DFT results

compound & space group & case & expt. & theory & remark & volume [Å³ per atom] \\
\hline
AlInN2 & P4/mmm & - & - & PBEsol & - & 10.7 \\
CrAl2N3 & Pmmn & - & - & MACE-MPA-0 (machine-learned potential) & not the ground state & 8.5 \\
trigonal MgCdZn$_{2}$S$_{4}$ & P3m1, No. 156 & +2% (0001) biaxial strain & - & SevenNet-0 (machine-learned potential) & - & 22.9 \\
L12 Ag$_{3}$In & - & - & volume 17.79 Å³/atom (diffraction) & SevenNet-l3i5 (machine-learned potential) & - & 19.1 \\